With DFT (PBE), we obtain for A-type yttrium(III) oxide (P-3m1, no. 164) (under an applied pressure of 2.5 GPa) a volume per atom of 13.5 Å³/atom. When Y2O3 (Ia-3) at ambient pressure is measured, the volume is 15.07 Å³/atom (298 K, diffraction). Calculations on SrPbCrNbO6 (F-43m, no. 216) with PET-OMat-S (machine-learned potential) yield a volume per atom of 12.9 Å³/atom.